First-principles data

## Ho-Dy-Ni compound HoDy2Ni (Pnma)
DFT-PBE results
a: 6.821 Å
b-axis lattice constant: 9.545 Å
cell parameter along the c axis: 6.285 Å

## chromium thallium oxide Cr2TlO5 (Pmn21)
PBE+U results
a: 3.880 Å
b-axis lattice constant: 6.910 Å
cell parameter along the c axis: 10.34 Å

## Th-Pb compound ThPb (I41/amd)
DFT-r2SCAN results
a: 4.684 Å
cell parameter along the c axis: 11.22 Å
density: 11.85 g/cm³
average nearest-neighbour interatomic distance: 3.312 Å
minimum pair distance r_min around Pb sites: 3.312 Å
experiment: a = 4.545, c = 11.288 Å (diffraction), density 12.51 g/cm³ (tetragonal, related to α-ThSi2, X-ray density, X-ray powder diffraction)

## orthorhombic NiGe (Pnma), (001)-plane biaxial strain: +2%
DFT-PBEsol results
a: 5.404 Å
b-axis lattice constant: 3.529 Å
cell parameter along the c axis: 5.585 Å
density: 8.190 g/cm³
average nearest-neighbour interatomic distance: 2.336 Å
smallest first-neighbour distance of germanium: 2.336 Å
experiment: NiGe (Pnma): a = 5.4, b = 3.45, c = 5.85 Å (powder, X-ray diffraction, on the paper's own axes)

## lithium nickel hafnium oxide LiNiHfO4 (Cmcm)
PBE+U results
a: 5.592 Å
b-axis lattice constant: 8.860 Å
cell parameter along the c axis: 6.374 Å

## AgCuIn2 (Pmm2), at 16 GPa
DFT-r2SCAN results
a: 3.010 Å
b-axis lattice constant: 4.257 Å
cell parameter along the c axis: 5.165 Å
density: 10.06 g/cm³
average nearest-neighbour interatomic distance: 2.731 Å
smallest first-neighbour distance of indium: 2.722 Å

## IrNi3GeSi3 (Pm), (001)-plane biaxial strain: -1.5%
DFT-PBEsol results
a: 5.147 Å
b-axis lattice constant: 3.339 Å
cell parameter along the c axis: 5.897 Å
density: 8.604 g/cm³
average nearest-neighbour interatomic distance: 2.309 Å
smallest first-neighbour distance of germanium: 2.298 Å

## cobalt palladium germanide CoPdGe2 (P21)
DFT-PBEsol results
a: 4.767 Å
b-axis lattice constant: 4.744 Å
cell parameter along the c axis: 4.876 Å
density: 9.355 g/cm³
average nearest-neighbour interatomic distance: 2.396 Å
conventional-cell β: 90.31 degrees

## SnGeO4 (P21/c), -0.5% biaxial strain in the (001) plane
DFT-PBEsol results
a: 5.447 Å
b-axis lattice constant: 4.613 Å
cell parameter along the c axis: 5.500 Å
density: 6.612 g/cm³
average nearest-neighbour interatomic distance: 1.917 Å
smallest first-neighbour distance of germanium: 1.865 Å

## cesium nickel titanium fluoride Cs2Ni3TiF12 (R-3m)
PBE+U results
a: 7.374 Å
cell parameter along the c axis: 18.63 Å

## In2AlGaSe2Te2, free-standing 2D crystal
DFT-PBEsol results
a: 3.999 Å
b-axis lattice constant: 6.944 Å
average nearest-neighbour interatomic distance: 2.573 Å
thickness between the outermost atoms: 5.250 Å

## CdMnAsCl (R3m), +1% biaxial strain in the (10-10) plane
DFT-PBE results
remark: not the ground state
a: 4.229 Å
cell parameter along the c axis: 21.37 Å
density: 4.135 g/cm³
average nearest-neighbour interatomic distance: 2.543 Å
smallest first-neighbour distance of manganese: 2.508 Å
maximum first-shell bond length around manganese: 2.573 Å

## PbGeCTe, free-standing 2D crystal
DFT-PBE results
a: 3.324 Å
average nearest-neighbour interatomic distance: 2.288 Å
thickness between the outermost atoms: 5.705 Å
smallest first-neighbour distance of lead: 2.430 Å
maximum first-shell bond length around lead: 2.430 Å

## Mo2SeTe3 (P3m1)
rev-vdW-DF2 results
a: 3.475 Å
cell parameter along the c axis: 13.79 Å
density: 7.524 g/cm³
average nearest-neighbour interatomic distance: 2.672 Å

## cadmium zinc tungsten oxide CdZnW2O8 (P2), (100)-plane biaxial strain: +1.6%
DFT-PBEsol results
a: 4.748 Å
b-axis lattice constant: 5.920 Å
cell parameter along the c axis: 5.066 Å
density: 7.856 g/cm³
average nearest-neighbour interatomic distance: 1.889 Å
smallest first-neighbour distance of cadmium: 2.202 Å

## Co3Pt (Pm-3m)
DFT-PBEsol results
a: 3.604 Å
density: 13.19 g/cm³
average nearest-neighbour interatomic distance: 2.549 Å
smallest first-neighbour distance of platinum: 2.549 Å
maximum first-shell bond length around platinum: 2.549 Å
experiment: a = 3.664 Å